First-principles data

| Compound | Space group | System | Functional | Remark | Result | measured |
|---|---|---|---|---|---|---|
| NbRuRhPt intermetallic | Pmmm, orthorhombic | - | PBEsol | without LO-TO splitting | highest phonon wavenumber at q = 0 (without LO–TO splitting) 212 cm^-1 | - |
| InAl3P2Sb2 | Cm | - | PBEsol | - | E_form -0.26 eV atom⁻¹ | - |
| indium nitride (In2N) | R-3m, rhombohedral | using the Sc2N cell parameters | HSEsol | - | calculated E_gap 0.00 eV | - |
| CdPbSSe | P-6m2, hexagonal | - | GLLB-SC | doubtful | average electron effective mass 0.15 m0 | - |
| NaPSSe2 | Immm, orthorhombic | - | HSE06 | - | wavenumber of the lowest-lying optical phonon at the Brillouin zone centre (negative if imaginary) -42.79 cm^-1 | - |
| Na2Rh intermetallic | Fm-3m, cubic | at a pressure of 3 GPa | PBEsol | - | wavenumber of the lowest-lying optical phonon at the Brillouin zone centre (negative if imaginary) 178.8 cm^-1 | - |
| CuGaSeTe | I2_12_12_1, orthorhombic | (100) in-plane biaxial strain of +2.4%, no out-of-plane cell relaxation | r2SCAN | - | calculated Eg (direct) 0.321 eV | CuGaSeTe (I-42d): band gap 1.4 eV (film, optical transmittance and reflectance) |
| lithium zirconium iridium silicide (LiZrIrSi) | F-43m, cubic | - | MS2 | - | volume per atom 14.6 Å^3/atom | - |